orthorhombic Ge1 Si1 Ti1 V1 [Pmm2]
functional: PBE
E_form: -0.33 eV per atom

orthorhombic Ag5 Ni1 Sn2 [Pmmn]
functional: PBEsol
E_form: -0.01 eV per atom

rhombohedral Fe1 Ir3 Sn4 [R3]
functional: PET-OMat-S (machine-learned potential)
remark: not the ground state
E_form: 0.00 eV per atom

AlB2N2P [P3m1]
functional: PW91
remark: doubtful: it includes the strain energy of another functional's geometry
E_form: -0.78 eV per atom

AgCuSn8 [C222]
functional: MACE-MPA-0 (machine-learned potential)
E_form: 0.03 eV per atom

Br4 Hg1 Pb1, free-standing 2D crystal
functional: PBEsol
E_form: -0.78 eV per atom

ScTlSe2 [R-3m]
functional: PBEsol
E_form: -1.24 eV per atom

rhombohedral Al1 As3 P4 Sb6 [R3m]
functional: MACE-MPA-0 (machine-learned potential)
E_form: 0.03 eV per atom

monoclinic Cd1 Mn1 S1 Se1 [Cm]
functional: SCAN
remark: doubtful: it includes the strain energy of another functional's geometry
E_form: -0.81 eV per atom

monoclinic Al9 Nb1 Ti2 [C2/m]
functional: MACE-MPA-0 (machine-learned potential)
E_form: -0.42 eV per atom

ScGa2AlO6 [R3]
functional: LDA
E_form: -2.86 eV per atom

hexagonal Ge3 Hf5 [P63/mcm]
functional: PET-OMat-S (machine-learned potential)
E_form: -0.66 eV per atom

monoclinic Al1 In1 N6 Sc4 [C2/m]
functional: r²SCAN
E_form: -1.63 eV per atom

rhombohedral Hf5 N8 Sn1 [R-3m]
functional: LDA
remark: doubtful: it includes the strain energy of another functional's geometry
E_form: -1.55 eV per atom

monoclinic Ge2 Hf1 N4 [P21/m]
functional: PET-MAD-S 1.6 (machine-learned potential)
E_form: -0.66 eV per atom

trigonal Sb2 V1 W1 [P-3m1]
functional: PBE
E_form: 0.33 eV per atom

NaSH [P21/m]
functional: PBE+D3(BJ)
E_form: -0.79 eV per atom
experiment: NaSH (II, R-3m): formation enthalpy = -56.5 kcal/mol, or -0.817 eV/atom

As1 Sb1 Se1 Te2, free-standing 2D crystal
functional: r²SCAN
remark: doubtful: it includes the strain energy of another functional's geometry
E_form: -0.08 eV per atom

monoclinic As2 Ga5 In2 Sb5 [Cm]
functional: PBE
remark: doubtful: it includes the strain energy of another functional's geometry
E_form: -0.16 eV per atom

hexagonal O1 Ru2 Si1 [P-6m2]
functional: r2SCAN+rVV10
remark: doubtful: it includes the strain energy of another functional's geometry
E_form: -0.27 eV per atom

GaAlAsSb [I212121]
functional: MS2
E_form: -0.31 eV per atom

cubic Co1 Si1 V1 [F-43m]
functional: r²SCAN
remark: doubtful: it includes the strain energy of another functional's geometry
E_form: -0.54 eV per atom

orthorhombic Mo1 Si8 Ti3 [C222]
functional: LDA
E_form: -0.66 eV per atom

ScHfZr3AlN2 [P3m1]
functional: SevenNet-0 (machine-learned potential)
E_form: -1.03 eV per atom

6H-SiC [P63mc], started as P63mc (form 1)
functional: RPBE
remark: doubtful: it includes the strain energy of another functional's geometry
E_form: -0.22 eV per atom
experiment: formation enthalpy = -65.2 kJ/mol (6H, 298 K)

orthorhombic Ni1 Ru1 Si2 [Pmc21]
functional: r²SCAN
remark: doubtful: it includes the strain energy of another functional's geometry
E_form: -0.56 eV per atom

rhombohedral Pb1 Sb2 Sn1 [R3m]
functional: PBEsol+D3(BJ)
remark: doubtful: it includes the strain energy of another functional's geometry
E_form: 0.26 eV per atom

cubic Cs2 Ge1 I6 Pb1 [Fm-3m]
functional: r²SCAN
E_form: -1.19 eV per atom

rhombohedral Cu1 In1 S2 [R-3m]
functional: PBEsol
E_form: -0.37 eV per atom
experiment: Cu1 In1 S2 (I-42d): formation enthalpy = -222 kJ/mol (give or take 0.034, from 902 to 1,110 K, by Knudsen-cell mass spectrometry)

rhombohedral Cu5 F8 Ni1 [R-3m]
functional: PBE+U
E_form: -1.51 eV per atom

In5P4As [Cm]
functional: AM05
E_form: -0.22 eV per atom

hexagonal Bi1 C2 Nb1 [P63mc]
functional: PET-OMAD-S (machine-learned potential)
remark: doubtful: it includes the strain energy of another functional's geometry
E_form: 0.85 eV per atom